DFT results

According to LDA, triclinic FeGe(OH)6 [P1] has a magnetic moment per atom of 0.29 Bohr magnetons per atom. At the TASK level, monoclinic BaGa4Se7 [Pc] (structure relaxed with r2SCAN+rVV10) shows a calculated E_g of 2.84 eV. When it is measured, the band gap is 2.73 eV. According to optB86b-vdW, CsCl-type CsI [Pm-3m] has a ν_TO(Γ) of 64.2 cm^-1. Experimentally, it has a zone-centre TO phonon of 61.85 cm⁻¹ (300 K). At the optB88-vdW level, monazite LaPO4 shows an isotropic shear modulus of 52.4 GPa, a polycrystalline elastic modulus E of 136 GPa, an isotropic transverse contraction ratio of 0.301, an elastic stiffness coefficient c11 of 243 GPa, an elastic stiffness coefficient c12 of 71.0 GPa and an elastic stiffness coefficient c13 of 67.8 GPa. When it is measured, the shear modulus is 58 GPa (polycrystal), the Young's modulus is 133 GPa (monazite) and the Poisson's ratio is 0.28 (monazite). According to vdW-DF-cx, hexagonal Fe2BP3O12 [P6_3/m] has a μ_spin(Fe) of 3.75 μB. According to PBE0, sphalerite-type CdTe has a calculated E_g of 2.09 eV. In the lab, it shows a band gap of 1.43 eV (zincblende, 298 K). According to B3LYP, cubic Laves phase LuAl2 [Fd-3m] has an a-axis lattice constant of 7.787 Å. As measured, it has a = 7.743 Å (X-ray diffraction). At the PBE0 level, monoclinic Ba2V4Te3O18 [C2/c] shows an a-axis lattice constant of 19.961 Å, a unit-cell parameter b of 5.777 Å, a lattice parameter c of 14.859 Å and an interaxial angle β of 99.21 °. According to revPBE+D3, BiMg2VO6 [Pnma] has a clamped-ion dielectric permittivity ε(∞) of 4.04. At the r²SCAN+rVV10 level, orthorhombic Fe7C3 [Pnma] shows a magnetic moment per atom of 1.49 Bohr magnetons per atom. At the r2SCAN level, monoclinic Sr2YNbO6 [P2_1/c] shows a calculated minimum direct band gap of 3.87 eV. In the lab, it shows a band gap of 3.9 eV (powder, diffuse reflectance). At the LAK level, spinel NiCr2O4 [Fd-3m] shows an a-axis lattice constant of 8.406 Å. As measured, it has a = 8.3 Å (spinel). According to RPA, beta-LiAl [Fd-3m] (structure relaxed at the r²SCAN level) has an E_form of -0.22 eV/atom. When it is measured, the formation enthalpy is -13 kcal/mol (298 K). According to optB86b-vdW, L12 TaRh3 [Pm-3m] has a cell volume per atom of 14.5 Å³/atom. In experiments on TaRh3 (Pm-3m), the volume is 14.38 Å³/atom (diffraction). At the rev-vdW-DF2 level, fluorite-type SrCl2 shows an a-axis lattice constant of 6.959 Å. When it is measured, a = 6.98 Å (C1 (fluorite or antifluorite type)). According to BEEF-vdW, Tl4PbTe3 [I4/mcm] has an E_form of -0.35 eV/atom. According to vdW-DF-cx, orthorhombic FeOCl [Pmmn] has an elastic stiffness coefficient c33 of 19.3 GPa, an elastic stiffness coefficient c44 of 9.2 GPa and an elastic stiffness coefficient c66 of 45.9 GPa. At the optB88-vdW level, tetragonal NaBH4 [P4_2/nmc] shows an isotropic shear modulus of 11.7 GPa, a polycrystalline elastic modulus E of 29.9 GPa and an isotropic transverse contraction ratio of 0.275. At the vdW-DF3-opt2 level, Cr23C6 [Fm-3m] shows an E_form of -0.12 eV/atom. Experimentally, it has a formation enthalpy of -87.2 kcal/mol (298 K). According to rev-vdW-DF2, δ-MoN [P6_3mc] has an isotropic shear modulus of 218 GPa, a polycrystalline elastic modulus E of 542 GPa, an isotropic transverse contraction ratio of 0.241, an elastic stiffness coefficient c11 of 554 GPa, an elastic stiffness coefficient c12 of 197 GPa and an elastic stiffness coefficient c13 of 231 GPa. When it is measured, the shear modulus is 190 GPa (ultrasonic sound velocities). At the HSE06+D3 level, RbCuZrS3 [Cmcm] shows a calculated minimum direct band gap of 1.47 eV. As measured, it has a band gap of 1.44 eV (diffuse reflectance). According to rVV10, PrAs [Fm-3m] has a cell volume per atom of 28.8 Å³/atom. In experiments on it, the volume is 26.96 Å³/atom (diffraction). At the rev-vdW-DF2 level, orthorhombic La3Ni [Pnma] shows a magnetic moment per atom of 0.00 Bohr magnetons per atom. At the G₀W₀@r²SCAN level, rhombohedral Tl2S [R3] (structure relaxed with r2SCAN+rVV10) shows a calculated E_g of 1.58 eV. Experiment gives Tl2S (R3) a band gap of 1.12 eV (anti-CdI2-type superstructure, optical absorption). At the BLYP level, monoclinic TaPt3 [P2_1/m] shows a cell volume per atom of 16.7 Å³/atom. As measured, it has a volume of 15.35 Å³/atom (diffraction). At the HSE06+D3 level, AuCu3-type LuPd3 shows an a-axis lattice constant of 3.989 Å. Measurements on LuPd3 (Pm-3m) find a = 4.036 Å (diffraction). At the r²SCAN0 level, rhombohedral S [R-3] shows a calculated E_g of 4.17 eV. As measured, S (native sulfur, Fddd) has a band gap of 2.6 eV (approximate). At the revPBE+D3 level, zircon-type YCrO4 (remark: D3 may have made this false) shows an a-axis lattice constant of 7.131 Å and a lattice parameter c of 6.380 Å. Experiment gives YCrO4 (I41/amd) a = 7.112, c = 6.251 Å (diffraction). At the vdW-DF-cx level, orthorhombic LuFeO3 [Pnma] shows an a-axis lattice constant of 5.575 Å, a unit-cell parameter b of 7.502 Å and a lattice parameter c of 5.153 Å. In the lab, it shows a = 5.215, b = 5.554, c = 7.564 Å (orthorhombic perovskite, Pbnm setting, powder XRD, on the paper's own axes). At the AFQMC level, gamma-InSe [R3m] (structure relaxed with r2SCAN+rVV10) shows an energy of cohesion of 3.26 eV/atom. At the PBE0 level, YAP (YAlO3) shows a static ε_r of 16.6. Experimentally, it has a static permittivity of 16 (orthorhombic, at 1 MHz). At the optB86b-vdW level, cubic Gd2O3 [Ia-3] shows an E_form of -3.65 eV/atom. Experiment gives Gd2O3 (Ia-3) a formation enthalpy of -1826.9 kJ/mol (298.15 K).